Calculated properties

Formula, Space group, Case, Theory, Remark, Result, measured
Pd3Cu2Au4Sn, R-3m, -, r²SCAN+rVV10, -, magnetization M 0.0 μ_B/atom, -
Pd5AuPb2, P4/mmm, -, r²SCAN, -, magnetization M 0.0 μ_B/atom, -
SrSn3F12, P21, -, r²SCAN, -, E_ST(h⁺) 1.46 eV; hole polaron level above the VBM 3.02 eV, -
Co2MnGe(110), Fm-3m, -, "PET-MAD, on structures that it relaxed and DFT didn't", "on (110), next to Co and Mn", "dissociation barrier of adsorbed N2 (MLIP, on MLIP-relaxed structures) 0.73 eV; MLIP transition-state energy for N2 dissociation on MLIP-relaxed structures -0.60 eV", -
Cd5Be2O7, C2, -, HSE06, -, "computed smallest direct band-gap energy E_g,dir 1.91 eV", -
NaCaSbO4, P21/c, -, r²SCAN, -, cell volume per atom 13 Å3/atom, -
KLa7Pt2Rh2Te6, P-3m1, -, r²SCAN+D4, -, specific surface energy of the easiest face in its most favourable termination 0.49 J m-2, -
Sc6WO12, R-3, -, r²SCAN, -, cell volume per atom 11 Å3/atom, volume = 11.66 Å³/atom (diffraction)
Mg2SnP2Te, I-4m2, -, r²SCAN+rVV10, -, formation energy from the elements -0.6 eV per atom, -
BaV2O6(001), C222, -, r²SCAN, -, "molecular H2 adsorption energy (DFT, r2SCAN) -0.11 eV", -
NaAg2Mg2Ga3S8, P2, -, "derived from HSE06, and from the study of doping limits (r²SCAN, against HSE06's band edges)", -, energy span from the hole-doping limit to the electron-doping limit 1.21 eV, -
Co4BeGeB2, I4/mcm, -, r²SCAN, -, G 109 GPa; elastic modulus 278 GPa, -
CoNb8O9, Pmmm, -, r²SCAN, -, cell volume per atom 12 Å3/atom, -
AgMo3O10, P2/c, -, HSE06, -, cell volume per atom 14 Å3/atom, -
NaReN2, P63/mmc, -, r²SCAN, -, formation energy from the elements -0.5 eV per atom, -
ZrMoO4, I41/amd, start: r²SCAN, spin-polarised G0W0@r²SCAN (with r²SCAN+U's spin-orbit coupling added), -, "QP gap E_g (G0W0/r2SCAN, with spin-orbit interaction) 2.58 eV; CBM spin splitting (G0W0+SOC, r²SCAN starting point) 0.32 eV; spin-orbit-corrected offset of the lowest empty d level above E_C in single-shot GW starting from r2SCAN 0.00 eV", -
Zr9N10, P63/mmc, (0001) surface, PBEsol, -, work function φ 5.9 eV, -
BiF3, Pnma, -, HSE06, -, "computed smallest direct band-gap energy E_g,dir 6.29 eV", -
Rb2CuTaTe2Se2, Fdd2, -, r²SCAN+rVV10, -, ρ 5.14 g cm⁻³; formation energy with respect to competing phases 16 meV atom⁻¹; cohesive energy of the solid 3.99 eV per atom, -
MgCo3B2, P6/mmm, -, r²SCAN, -, formation energy from the elements -0.2 eV per atom, -
LiPt8Cu15(113), Fmmm, -, RPBE, "on the LiPt4Cu7 side of (113), O next to Cu, Li and Pt, H to Cu and Pt", RPBE dissociative adsorption energy of H2O (adjacent fragments) -0.30 eV, -
spinel AlV2O4(100), Fd-3m, -, r²SCAN, -, surface energy per unit area 2.0 J m-2, -
β-Ca2SiO4, P21/c, site: Ca1, an estimate of Ce³⁺'s light (r²SCAN+U ΔSCF and a learned potential's force constants), -, estimated Ce³⁺ Stokes shift 0.70 eV; estimated FWHM of each of the two Ce³⁺ emission bands at room temperature 328 meV, -
Cu8RuV7O32, Cmm2, -, r²SCAN+U+rVV10, -, computed electronic band gap 0.1 eV, -
Sr3AlHO4, I4/mcm, -, an estimate of Ce³⁺'s light (r²SCAN+U ΔSCF and a learned potential's force constants), -, estimated Ce³⁺ Stokes shift 0.16 eV; estimated FWHM of each of the two Ce³⁺ emission bands at room temperature 183 meV, -
YPdSb, P63mc, -, r²SCAN+rVV10, -, G 47 GPa; elastic modulus 120 GPa, -
K6Li4Ba5Mg5H30, R3m, -, r²SCAN, -, cell volume per atom 14 Å3/atom, -
Nb3C2As, P63/mmc, -, r²SCAN, -, cell volume per atom 13 Å3/atom, -
MgZn4TeO8, P43212, -, HSE06, -, computed electronic band gap 3.2 eV, -
Ta5Re2Pt2(001), I4/mmm, -, r²SCAN, -, work function φ 5.2 eV, -
LuScO2, R-3m, compare: mixture, PBEsol, -, E_g (PBEsol) 0.00 eV, -
NaBaZrSbO6, P42/mmc, -, r²SCAN, -, magnetization M 0.0 μ_B/atom, -